Calculated properties

With LAK, we obtain for Al2 Ba1 O6 Sn1 (space group P2$_1$/c) (at 2.5 GPa) a calculated minimum vertical band gap of 4.067 eV.

In experiments on In0.6Al0.4N (alloy, P63mc), the optical gap is 2.3 eV (film, 298 K, apparent gap, high residual carrier concentration, optical transmittance). Calculations on ordered In$_{0.6}$Al$_{0.4}$N (space group R-3m) with PBEsol yield a calculated minimum vertical band gap of 1.436 eV.

With HISS, we obtain for Ta2PdS6 (space group C2/m) (+1.5% biaxial strain in the (001) plane, other dimensions held) a calculated minimum vertical band gap of 1.228 eV.

When unstrained WO3 (P21/c) is measured, the smallest direct gap is 3.5 eV (direct optical gap, photoelectrochemical). With r2SCAN, we obtain for orthorhombic WO$_3$ (space group Pbcn) (-3% biaxial strain in the (001) plane, other dimensions held) a calculated minimum vertical band gap of 2.140 eV.

As measured, HfO2 (monoclinic, P21/c) has a smallest direct gap of 5.61 eV (powder, 300 K, diffuse reflectance). Calculations on HfO2 (space group Pnma) with HSE06 yield a calculated minimum vertical band gap of 6.115 eV.

Calculations on C$_4$H$_5$BrClN$_3$ (space group P-1) with r2SCAN+rVV10 yield a calculated minimum vertical band gap of 2.559 eV.

With RS-DDH, we obtain for KInMo2O8 (space group P-3m1) (on the lattice of RbInMo2O8) a calculated minimum vertical band gap of 7.338 eV.

With HSE06, we obtain for Ni1 O4 Pt1 (space group P-3m1) (-2% uniaxial strain along [0001]) a calculated minimum vertical band gap of 1.580 eV and a hole effective mass m$_h$* harmonically averaged over directions of 2.060 m_e.

With mTASK, we obtain for As3 Br2 Na1 O4 (space group Amm2) (on the lattice of NaSb3O4Br2) a calculated minimum vertical band gap of 1.733 eV.

Calculations on C10H7N3 (space group P-1) (-1.2% biaxial strain in the (010) plane) with HSE12s yield a calculated minimum vertical band gap of 3.041 eV.

With LC-ωPBE, we obtain for LiBa2AgP2 (space group P-6m2) a calculated minimum vertical band gap of 5.659 eV.

With evGW0@PBEsol, we obtain for In6WO12 (space group R-3) a calculated minimum vertical band gap of 3.373 eV.

Calculations on Ge1 O4 Ti1 (space group C2/m) with evGW0@r2SCAN yield a calculated minimum vertical band gap of 5.580 eV and a median optical transition energy of 9.872 eV.

Calculations on dimorphite (As$_4$S$_3$) (at 2 GPa) with PBE0 yield a calculated minimum vertical band gap of 3.161 eV.

With r2SCAN, we obtain for Br6 Sn1 Tl2 (space group Fm-3m) a calculated minimum vertical band gap of 1.537 eV.

Calculations on KNbO3 (space group Amm2) (at 10 GPa) with HSE06 yield a calculated minimum vertical band gap of 4.045 eV.